Simulation summary

Formula & Space group & expt. & Method & Binding energy of the lowest direct exciton [eV] & Energy of the lowest bright exciton [eV] & Refractive index at 589 nm with excitons \\
\hline
RbMgCsF$_{4}$ & I4mm & - & HSE06+BSE & 1.276 & 7.174 & 1.562 \\
theta-Al2O3 & C2/m & Al2O3 (R-3c): exciton binding = 0.13 eV (from a model of the critical points, by vacuum ultraviolet spectroscopy); Al2O3 (ruby, R-3c): refractive index = 1.77 (ruby) & HSE06+BSE & 0.535 & 6.320 & 1.766 \\